Simulation summary

ZrW2O8 (zirconium tungstate) (space group P213); PBE0; calculated least direct gap: 6.10 eV; vs measured: band gap 4.0 eV
rock-salt rubidium iodide, on the r2SCAN+rVV10 structure; HSE06 (remark: on the structure from r²SCAN+rVV10, of the electrons alone, at long wavelengths); refractive index: 1.64; birefringence: 0.000; vs measured: refractive index 1.615 (at 2000 nm)
AlBr3 (aluminum bromide) (space group P21/c); optB86b-vdW; formation energy: -1.08 eV/atom; vs measured: formation enthalpy -125.8 kcal/mol, or -1.364 eV/atom (298 K)
EuIr2Si2 (space group I4/mmm); vdW-DF3-opt2; spin moment of Eu: 6.60 μB